DFT results

Calculations on Au2 Ni1 Pd1 Sb8 [I4/mmm, No. 139] with HSE06 yield a cell volume per atom of 24.5 A^3/atom. Experimentally, unstrained SrO2 (I4/mmm) has a volume of 13.76 Å³/atom (diffraction). Calculations on SrO₂ (strontium peroxide) [Cmcm, No. 63] (ε_biax = +1% in the (001) plane) with OFR2 yield a cell volume per atom of 17.4 A^3/atom.